formula & space group & system & functional & remark & result & expt. \\
\hline
ordered Ga0.6Al0.4P (11-20) & R3m & 7.8 Å slab & DFT (PBE) & - & E_vac − E_VBM 5.5 eV & - \\
hcp iron (0001) & - & 9.5 Å slab & DFT (PBE) & doubtful & surface energy per unit area 2.9 J/m^2 & Fe (Im-3m): mean surface energy = 2 J/m² (rounded value) \\
Pd4GeSi3 & Pm & - & DFT (PBEsol) & - & DOS within ~0.4 eV of EF 0.277 states/eV per atom & - \\
CdCl2-type nickel diiodide & - & 2D sheet, 2-layer stack & DFT-LDA & not the ground state & conduction band minimum below the vacuum level 5.2 eV & - \\
Ge7Si5 & P1 & Sb_Ge (next to 3 Ge and 1 Si), sublattice concentration 1/21 & DFT (r2SCAN) & - & energy of substitution 1.1 eV & - \\
defect chalcopyrite zinc indium selenide & - & Hg_In (site 1 of 2), sublattice concentration 1/10 & PET-OMat-S (machine-learned potential) & - & energy of substitution 1.5 eV & - \\
calcium magnesium silicide (CaMgSi) & Pnma & (001)-oriented surface, 16.5 Å slab & hybrid DFT (HSE06) & doubtful: the step to a band edge, which was taken from another method's bands, may not hold here & calculated Eg (direct) 0.580 eV & bulk CaMgSi (Pnma): band gap = 0.26 eV (photoemission) \\
SnPtS4 & P2/m & - & HSE06@PBE & - & calculated electronic band gap 1.3 eV & - \\
Zn2Cd2MgTe5 (11-20) & R3m & 4.5 Å slab & DFT (r2SCAN) & - & conduction band minimum below the vacuum level 3.0 eV & - \\
SnSiC2 & P3m1 & P substituting for Si (site 1 of 3), 1 in 9 & MACE-MPA-0 (machine-learned potential) & - & energy of substitution 1.4 eV & - \\
germanium (Ge) & - & (001)-oriented surface, hydrogen-terminated film, 5.7 Å thick & MS2 & - & conduction band minimum below the vacuum level 3.1 eV & - \\
niobium metal (Nb) & - & (001)-oriented surface, 11.4 Å slab & DFT (PBEsol) & - & mean NN distance 2.769 Å; slab thickness between the outermost nuclei 9.446 Å; separation of the closest pair of atoms 2.721 Å & - \\